Calculated properties

With r²SCAN+D3(BJ), we obtain for ZrTiSnS$_{6}$ (space group P3m1, no. 156) (+2% uniaxial strain along [11-20]) a volume per atom of 21.9 Å³/atom.
With r2SCAN, we obtain for Ca$_{2}$Co$_{3}$Au (space group R$\bar{3}$m, no. 166) (-2% biaxial strain in the (10-10) plane) a density of states N(E) averaged over approximately E$_{F}$ ± 0.2 eV of 0.616 states/eV per atom, a degree of spin polarisation around E$_{F}$ of -59.59 %, a maximum site-projected spin moment of 1.668 μB, a strain energy of 6.880 meV atom⁻¹ and an average in-plane normal stress (+ tensile, − compressive) of -3.249 GPa.
With rVV10, we obtain for vulcanite CuTe (+4.5% biaxial strain in the (001) plane, other dimensions held) (remark: doubtful) a density of states N(E) averaged over approximately E$_{F}$ ± 0.2 eV of 0.496 states/eV per atom.
Calculations on Zr2Hf2CoIrSi4 (space group C222) (on the lattice of Zr2Ta2CoIrSi4) with HSE12s yield a density of states N(E) averaged over approximately E$_{F}$ ± 0.2 eV of 0.392 states/eV per atom, a degree of spin polarisation around E$_{F}$ of 12.86 % and a maximum site-projected spin moment of 1.946 μB.
With HSE06, we obtain for In$_{4}$Al$_{2}$NSb$_{2}$As$_{3}$ (space group Pm, no. 6) a mixing enthalpy with respect to Pm In$_{4}$Al$_{2}$NSb$_{5}$ and Pm In$_{4}$Al$_{2}$NAs$_{5}$ of 20.06 meV atom⁻¹.
With r2SCAN, we obtain for AuCuSb$_{2}$ (space group Amm2, no. 38) a cell parameter a of 4.617 Å, a lattice constant b of 4.964 Å, a lattice constant c of 8.101 Å, a density of 9.016 g cm⁻³ and a ⟨d$_{NN}$⟩ of 2.696 Å.
With HSE06, we obtain for GaAl$_{2}$BP$_{4}$ (space group R3m, no. 160) (+2.4% biaxial strain in the (0001) plane) a calculated smallest valence-to-conduction band gap at the same k-point of 1.565 eV.
With LDA, we obtain for In3AlSbP3 (space group Pmm2) (on the lattice of In3AlAsP3) a calculated energy gap of 0.56 eV.
With LDA, we obtain for CsGeSbI$_{6}$ (space group P312, no. 149) (at 4 GPa) (remark: without LO-TO splitting) a highest phonon wavenumber at q = 0 (without LO–TO splitting) of 190 cm^-1.
Calculations on ordered Mg$_{0.5}$Cd$_{0.25}$Zn$_{0.25}$Se (space group R3m, no. 160) with PBEsol yield a volume per atom of 20.3 Å³/atom.
With LDA, we obtain for AuIn2 (space group Fm-3m) a density of states N(E) averaged over approximately E$_{F}$ ± 0.2 eV of 0.335 states/eV per atom and a Fermi velocity averaged over the Fermi surface of 11.70 10⁵ m/s.
Calculations on Cd$_{2}$TlPN$_{4}$ (space group Pmn2$_{1}$, no. 31) with PBEsol yield a volume per atom of 13.7 Å³/atom.
With HISS+SOC, we obtain for HfTeS$_{4}$ (space group C2/m, no. 12) a calculated smallest valence-to-conduction band gap at the same k-point of 1.597 eV.
With PBEsol, we obtain for Al$_{4}$BP$_{5}$ (space group R3m, no. 160) a lowest optical-branch frequency at the BZ center (negative for an imaginary mode) of 70.21 cm^-1.
With MGGAC, we obtain for Ga$_{2}$Te$_{5}$ (space group I4/m, no. 87) (+3.6% shear strain between [001] and [110]) a calculated energy gap of 1.77 eV. In the lab, Ga2Te5 (I4/m) shows a smallest direct gap of 1.36 eV (film, optical absorption corrected for scattering).
Calculations on ZrTi4VN6 (space group R3) with PBEsol+DMFT yield a maximum dynamically screened moment of a d shell in the paramagnetic state of 0.399 μB, a maximum short-time (τ = 0) d-shell moment of 1.778 μB and a quasiparticle mass renormalisation of 1.300.
With HSE06, we obtain for AgSbS2 (space group Pnma) a calculated energy gap of 2.03 eV. In experiments on AgSbS2 (phase not stated), the band gap is 1.73 eV.
Calculations on GaBAs$_{2}$ (space group R3m, no. 160) (+0.5% biaxial strain in the (10-10) plane) with r2SCAN yield a volume per atom of 18.3 Å³/atom.
With HSE06, we obtain for Pt3Al (space group Pm-3m) (-2.25% uniaxial strain along [111]) a density of states N(E) averaged over approximately E$_{F}$ ± 0.2 eV of 0.526 states/eV per atom, a Fermi velocity averaged over the Fermi surface of 4.686 10⁵ m/s, a strain energy of 6.687 meV atom⁻¹ and a uniaxial normal stress (compression negative) of -6.972 GPa.
Calculations on Sr3InO (space group Pm-3m) (-2% biaxial strain in the (001) plane) with HSE03 yield a density of states N(E) averaged over approximately E$_{F}$ ± 0.2 eV of 0.666 states/eV per atom and an average in-plane normal stress (+ tensile, − compressive) of -0.950 GPa.
Calculations on TiNbMoPt (space group F$\bar{4}$3m, no. 216) (on the lattice of TiNbMoCo) with HSE06 yield a density of states N(E) averaged over approximately E$_{F}$ ± 0.2 eV of 0.682 states/eV per atom and a Fermi velocity averaged over the Fermi surface of 4.144 10⁵ m/s.
With PBEsol, we obtain for MgV$_{2}$O$_{6}$ (space group C2/m, no. 12) (-0.8% biaxial strain in the (001) plane) (remark: doubtful: this method may have relaxed the cell to another structure than the given one) a calculated energy gap of 2.56 eV.
With r2SCAN, we obtain for Ag$_{4}$H$_{3}$F (space group I4/mmm, no. 139) a lowest optical-branch frequency at the BZ center (negative for an imaginary mode) of -451.5 cm^-1.
With r2SCAN, we obtain for Ti$_{2}$WAl$_{3}$ (space group Cmmm, no. 65) a volume per atom of 15.6 Å³/atom.
With PBEsol, we obtain for Sr$_{2}$CuO$_{4}$ (space group I4/mmm, no. 139) (at 16 GPa) a calculated energy gap of 0.00 eV.
Calculations on TiZrSnC (space group P63mc) with r2SCAN yield a resistivity ρ at 300 K of 16.2 micro-ohm cm.
Calculations on CsKLiP (space group R3m, no. 160) with PBEsol yield an elastic stiffness constant C$_{44}$ of 0.99 GPa and a polycrystalline Poisson's ratio ν (Hill average) of 0.237.
Calculations on RuRh$_{2}$In$_{2}$Ga (space group I4/mmm, no. 139) with optB88-vdW yield a density of states N(E) averaged over approximately E$_{F}$ ± 0.4 eV of 0.447 states/eV per atom.
Calculations on MgBeGe$_{2}$P$_{4}$ (space group I$\bar{4}$, no. 82) (-2.4% biaxial strain in the (001) plane) with LDA yield a strain energy of 8.906 meV atom⁻¹ and an average in-plane normal stress (+ tensile, − compressive) of -3.178 GPa.
Calculations on BaAg2P2 (space group I4/mmm) (on the lattice of BaCu2P2) with r2SCAN yield a (ρλ)_c of 16.40 10⁻¹⁶ Ω m².
Calculations on Ba$_{2}$BeN$_{2}$ (space group I4/mmm, no. 139) with HSE06 yield a volume per atom of 20.3 Å³/atom.
Calculations on Li$_{5}$PTe (space group P4/mmm, no. 123) with SCAN yield a volume per atom of 17.1 Å³/atom.